First-principles data

| Compound | Space group | experimental value | Functional | Volume per atom [Å^3/atom] |
|---|---|---|---|---|
| bismuth indium telluride BiIn2Te3 | Immm | - | r²SCAN+rVV10 | 31 |
| PbCuAsO4 | P2/c | - | HSE06+D3 | 16 |
| Na3PO4 | Pmn21 | - | r2SCAN | 13 |
| Ti2GaN MAX phase | - | - | PBEsol | 13 |
| Ca3Al2Si3O12 garnet | - | volume = 10.39 Å³/atom (diffraction) | r²SCAN0 | 10 |
| aluminum selenide Al5Se8 | F-43m | - | r2SCAN | 22 |
| ordered Cd0.2Zn0.8Te | I-4 | - | r2SCAN | 30 |
| niobium copper silicide NbCuSi | Pnma | - | r2SCAN | 14 |
| Hg3BeSe4 | I-42m | - | HSE06 | 26 |
| nickel tin antimonide Ni4SnSb12 | Im-3 | - | r2SCAN | 23 |
| Zr4BN2 | R-3m | - | r2SCAN | 14 |
| tantalum silicide Ta2Si | Pnma | - | r²SCAN+rVV10 | 16 |